Computed values

Tl2TiO5 (space group Pnma)
functional: r²SCAN+rVV10
ΔE$_f$: -1.81 eV per atom

Sc$_4$C$_3$ (space group Cmmm, No. 65)
functional: r²SCAN+rVV10
remark: the magnetic order is undecided
max. atomic moment: 0.06 μB
magnetization: 0.08 T
spin polarization ratio at the Fermi energy (absolute value): 56 %

CsC8 (space group P6/mmm)
functional: DFT (r2SCAN)
volume: 14.2 Å³/atom

Li$_9$Co$_8$Al$_{19}$ (space group P$\bar{3}$1m, No. 162)
functional: DFT (r2SCAN)
compression modulus: 112 GPa

Sr$_3$AlN$_3$ (space group P2$_1$/c, No. 14)
functional: r²SCAN+rVV10
ΔE$_f$: -1.07 eV per atom

Ba$_2$NbAs$_3$ (space group Pnma, No. 62)
functional: r²SCAN+rVV10
calculated band gap: 0.95 eV

CsCo24Ge26 (space group C2)
functional: DFT (r2SCAN)
remark: the magnetic order is undecided
max. atomic moment: 0.94 μB
magnetization: 0.10 T
spin polarization ratio at the Fermi energy (absolute value): 16 %

Li16BaLa7Al7SiO32 (space group I-4)
functional: PBEsol ΔSCF, scaled to measurement
estimated lowest 4f→5d absorption energy of Ce³⁺: 3.25 eV

D024 ThPd$_3$(0001) surface, sites: 2
functional: RPA, on RPBE's structures
CO adsorption energy E$_{ads}$ calculated within the random-phase approximation (RPA): -0.45 eV

MgHg$_2$Se$_3$ (space group Imm2, No. 44)
functional: r²SCAN+rVV10
magnetization M: 0.00 μB per atom

Li$_4$BaSrCaSi$_2$N$_6$(112) surface (space group C2, No. 5)
functional: DFT (r2SCAN)
E$_{surf}$: 0.81 J m⁻²

AgVWO$_6$ (space group P$\bar{1}$, No. 2)
functional: DD-r²SCANH with spin-orbit coupling
DD-r²SCANH direct–fundamental gap difference E$_g$,dir − E$_g$: 0.00 eV

potassium peroxide (space group Cmce, No. 64)
functional: DFT (r2SCAN)
calculated band gap: 2.97 eV

GaSe$_2$ (space group P$\bar{1}$, No. 2)
functional: r²SCAN+D4
D$_{calc}$: 4.87 g/cm³
energy relative to competing phases: 89 meV atom⁻¹

IrSnSb (space group F$\bar{4}$3m, No. 216)
functional: DFT (r2SCAN)
compression modulus: 132 GPa

Na$_5$TlCo$_2$Hf$_2$V$_6$O$_{24}$ (space group C2/c, No. 15)
functional: DFT (r2SCAN)
volume: 12.7 Å³/atom